DFT results

## rhombohedral Ge3Si5Sn2 [#160]
GFN1-xTB (tight binding) results
bulk modulus K: 72 GPa

## cubic O4SiSn [#216]
MACE-MPA-0 (machine-learned potential) results
bulk modulus K: 101 GPa

## In3Ga2AlP6 [Cm]
PET-MAD-S 1.6 (machine-learned potential) results
bulk modulus K: 72 GPa

## In2TeP [R-3m]
SevenNet-0 (machine-learned potential) results
bulk modulus K: 46 GPa

## trigonal SSeTi [#164], lattice parameters set to HfSSe values
PBE+D3(BJ) results
bulk modulus K: 13 GPa

## hexagonal AlAsBN [#187]
PBE+D3(BJ) results
bulk modulus K: 81 GPa

## tetragonal Li2MgSb [#123]
PET-OMAD-S (machine-learned potential) results
bulk modulus K: 34 GPa

## rhombohedral CN4Nb2Ti3 [#160]
PET-OMAD-S (machine-learned potential) results
bulk modulus K: 272 GPa

## tetragonal CNSiZr [#123]
PET-OMAD-S (machine-learned potential) results
bulk modulus K: 191 GPa

## Cu3AsS3 [R3c]
PET-MAD-S 1.6 (machine-learned potential) results
bulk modulus K: 46 GPa

## Fe3Co10Pt [P3m1]
EAM (force field) results
bulk modulus K: 172 GPa

## Ga2NP [P-4m2]
DFT-PBEsol results
bulk modulus K: 118 GPa

## beta-GeTe
DFT-PBEsol results
bulk modulus K: 56 GPa
experiment: GeTe (R3m): bulk modulus = 36.7 GPa (resonant ultrasound spectroscopy at room temperature)

## BeCd2O3 [Imm2]
MACE-MPA-0 (machine-learned potential) results
bulk modulus K: 119 GPa

## MoO3 [Pm-3m]
r2SCAN+SOC results
bulk modulus K: 231 GPa

## BaNCTeCl [P21/m]
DFT-PBE results
bulk modulus K: 16 GPa

## SnGe9 [Imm2]
PET-MAD-S 1.6 (machine-learned potential) results
bulk modulus K: 57 GPa

## CsZnCl3 [R-3m]
SevenNet-0 (machine-learned potential) results
bulk modulus K: 21 GPa

## HgZnSSe [Pmm2]
Stillinger-Weber (force field) results
bulk modulus K: 70 GPa

## rhombohedral Mg3PbSe2Te2 [#160]
PET-MAD-S 1.6 (machine-learned potential) results
bulk modulus K: 51 GPa

## cubic Ga3Sr [#221]
MACE-MPA-0 (machine-learned potential) results
bulk modulus K: 34 GPa

## trigonal BrSi2Y3 [#164]
PET-OMAD-S (machine-learned potential) results
bulk modulus K: 44 GPa

## ZrSiC2 [P3m1]
PET-MAD-S 1.6 (machine-learned potential) results
bulk modulus K: 165 GPa

## cubic AsCa3Ge [#221]
DFT-PBE results
bulk modulus K: 32 GPa